Computed values

Within PET-OMAD-S (machine-learned potential), Ti$_4$NbN$_5$ (C2/m) is found to have an incompressibility of 271 GPa.
Within SevenNet-0 (machine-learned potential), CoNiGe$_2$ (Pmc2$_1$) is found to have an E$_{form}$ of -0.29 eV/atom.
Ba2Mn2Sb3Bi (Immm) (+1.5% biaxial strain in the (001) plane) was studied in PBE, where its cell parameter a equals 4.556 Å, its lattice parameter b equals 4.629 Å, its cell parameter along the c axis equals 24.14 Å, its calculated density equals 6.255 g/cm3, its average nearest-neighbor distance equals 3.095 Å and its shortest Sb–neighbor distance in the first coordination shell equals 2.749 Å.
Within PBEsol, zircon-type LuPO$_4$ is found to have a V/N of 11.5 Å^3/atom. In experiments on it, the volume is 11.45 Å³/atom (diffraction).
Within LAK, Sr$_2$TiNbO$_6$ (Fm-3m) is found to have a density of states within about 0.2 eV of the Fermi energy of 0.214 states/eV per atom.
Within SCAN, CoCr$_2$O$_4$ (F-43m) ((111)-plane biaxial strain: -2.25%) is found to have a total magnetic moment per atom of 0.86 μB per atom. Experiment gives unstrained CoCr2O4 (spinel, Fd-3m) a saturation moment per atom of 0.0257 μB (4 K).
Within Tersoff (force field), SiGe (P3m1) is found to have an elastic modulus C$_{44}$ of 50.10 GPa.
Within SevenNet-0 (machine-learned potential), Ti$_6$GaBSb (P-6) (at a pressure of 4 GPa) is found to have a V/N of 15.6 Å^3/atom.
Within PET-MAD-S 1.6 (machine-learned potential), Sn$_3$CdHgSe$_5$ (Cm) is found to have a min. optical phonon freq. at Γ (imag. as negative) of -45.65 cm^-1.
Al$_2$B$_2$N$_3$P (P3m1) was studied in r2SCAN+rVV10, where its density of states within about 0.2 eV of the Fermi energy equals 0.211 states/eV per atom.
Fe2PtNi (Pmmm) was studied in EAM (force field), where its min. optical phonon freq. at Γ (imag. as negative) equals 92.72 cm^-1.
K2Li2TeSe3 (P3m1) (at 0.5 GPa) was studied in PBE, where its cell parameter a equals 4.853 Å, its cell parameter along the c axis equals 11.38 Å, its calculated density equals 3.268 g/cm3, its average nearest-neighbor distance equals 2.837 Å and its average nearest-neighbor distance at the 6-coordinate K site equals 3.205 Å.
LuMo2Fe10 (Immm) was studied in PBE, where its cell parameter a equals 4.713 Å, its lattice parameter b equals 8.466 Å and its cell parameter along the c axis equals 8.524 Å.
MnCoNi$_2$ (Pmmm) ((001)-plane biaxial strain: -0.8%) was studied in r2SCAN (remark: not the ground state), where its density of states within about 0.2 eV of the Fermi energy equals 0.507 states/eV per atom, its mean carrier speed at the Fermi energy equals 4.504 10⁵ m/s, its spin polarisation near the Fermi level equals -47.90 % and its maximum spin magnetic moment on a single atom equals 3.559 μ_B.
AlInSb$_2$ (R3m) was studied in PBE+D3, where its ΔE relative to the P-4m2 configuration equals 7.945 meV atom⁻¹.
Within PBE, Na$_2$TaNbO$_6$ (R3) is found to have a V/N of 12.3 Å^3/atom.
ZrNbO4 (P21212) was studied in PBEsol (remark: doubtful: it includes the strain energy of another functional's geometry), where its E$_{form}$ equals -2.99 eV/atom.
Within PBEsol, Sc$_3$In$_2$N$_5$ (I4/mmm) ((110)-plane biaxial strain: +0.75%) (remark: doubtful: the gap is so narrow that the bands may be inverted) is found to have a reciprocal of the direction-averaged inverse hole effective mass of 0.475 m_0.
Mo$_4$S$_2$Se$_3$Te$_3$ (P3m1) was studied in PBE+D3(BJ), where its theoretical band gap E$_g$ equals 0.00 eV.
delta2-MoN (at a pressure of 10 GPa) was studied in PET-OMat-S (machine-learned potential) (remark: without LO-TO splitting), where its highest-frequency Γ mode without LO–TO splitting equals 591 cm^-1.
Within PBE, K$_2$ClI (R-3m) is found to have a theoretical minimum vertical band gap of 3.729 eV.
rhombohedral Cr$_2$S$_3$ (R-3) was studied in PBE (remark: not the ground state), where its calculated density equals 3.763 g/cm3, its average nearest-neighbor distance equals 2.389 Å, its cell parameter a equals 6.022 Å, its cell parameter along the c axis equals 16.87 Å and its average nearest-neighbor distance at the 4-coordinate S site equals 2.410 Å. Experiment gives it a density of 3.77 g/cm³ (rhombohedral) and a = 5.94, c = 16.67 Å.
Within PBE+D3(BJ), WReSe$_4$ (P-6m2) (at a pressure of 2 GPa) is found to have a cell parameter a of 3.237 Å, a calculated density of 10.05 g/cm3, an average nearest-neighbor distance of 2.525 Å, a shortest W–neighbor distance in the first coordination shell of 2.527 Å, a longest center-to-vertex distance in the W coordination polyhedron of 2.527 Å and a volume change of -3.810 %.
HfGeSi2O8 (I-4m2) was studied in PBE, where its cell parameter a equals 6.459 Å, its cell parameter along the c axis equals 6.042 Å, its calculated density equals 5.735 g/cm3 and its average nearest-neighbor distance equals 1.718 Å.
Ag$_3$In$_4$Sn (Pm) (+1% uniaxial strain parallel to [001]) was studied in MACE-MPA-0 (machine-learned potential), where its strain energy equals 0.133 meV atom⁻¹ and its uniaxial normal stress (compression negative) equals 0.183 GPa.
Al$_3$InN$_4$ (Cm) (-1.5% uniaxial strain parallel to [010]) was studied in HSE06@PBE, where its theoretical band gap E$_g$ equals 3.43 eV.
Sr3B2Cr3O12 (P-62m) was studied in PBE+U, where its E$_{form}$ equals -2.64 eV/atom.
Within LDA, Pt$_7$PdGeSi$_7$ (Pm) (remark: doubtful: it includes the strain energy of another functional's geometry) is found to have an E$_{form}$ of -0.67 eV/atom.
Within PBEsol, wurtz-stannite Cu$_2$ZnSiS$_4$ ((001)-plane biaxial strain: -3.6%) is found to have an average in-plane stress (tensile positive) of -6.435 GPa.
TiWS$_2$Te$_2$ (P3m1) was studied in r2SCAN+D3(BJ), where its V/N equals 22.2 Å^3/atom.
Within r2SCAN, IrAl$_2$ (P4/mmm) (under biaxial strain of +3% in the (001) plane, other dimensions fixed) is found to have a density of states within about 0.2 eV of the Fermi energy of 0.280 states/eV per atom and a mean carrier speed at the Fermi energy of 9.268 10⁵ m/s.
SrPbTi$_2$O$_6$ (P4/mmm) was studied in revTPSS, where its theoretical band gap E$_g$ equals 1.97 eV. In the lab, Pb0.5Sr0.5TiO3 (alloy) shows an optical gap of 3.55 eV (film).